Computed values

crystal	symmetry	system	functional	calculated E$_g$^dir [eV]	experiment
AgTeO	P1	-	HSE06	2.044	-
TaGa$_2$AsO$_8$	Cmmm	-	HISS	4.147	-
Hf$_2$TiZrO$_8$	C222	-	HSE06	4.614	-
BaMgO2	P4/nmm	-	HSE06	4.226	-
SnSi3	R3m	+1.6% biaxial strain in the (0001) plane, other dimensions held	B1WC	0.952	-
TaRbSCl$_4$	C2	-1% (010) biaxial strain	r2SCAN	2.970	-
ZnHgCdS$_3$	Pmm2	-	r2SCAN	1.043	-
HgCu$_2$SiSeS$_2$Te	Cm	-0.5% [100] uniaxial strain	TPSSh	1.032	-
SnSi$_4$	I$\bar{4}$m2	-	HISS	0.968	-
wurtzite zinc monosulfide	P6$_3$mc	+2% (10$\bar{1}$0) biaxial strain	PBEsol	1.919	unstrained ZnS (2H, P63mc): band gap 3.91 eV (2 K, gap at Gamma)
Sb$_2$S$_2$Se	R$\bar{3}$m	-	HSE06+D3	1.023	Sb2S2Se (alloy, Pnma): band gap 1.42 eV (film, optical transmission)
Ga$_2$BP$_3$	Cmc2$_1$	-	rev-vdW-DF2	1.459	-
InScN$_2$	I4$_1$/amd	-	mBJ	2.667	-
Cd$_2$SeTe	R3m	+2% [0001] uniaxial strain	HSE06	0.956	-
Na2TlInBr4	P2/m	-3% uniaxial strain along [100]	r2SCAN	3.128	-
Zn$_2$GeSiN$_4$	I$\bar{4}$	-1% (001) biaxial strain	HSE06	4.117	-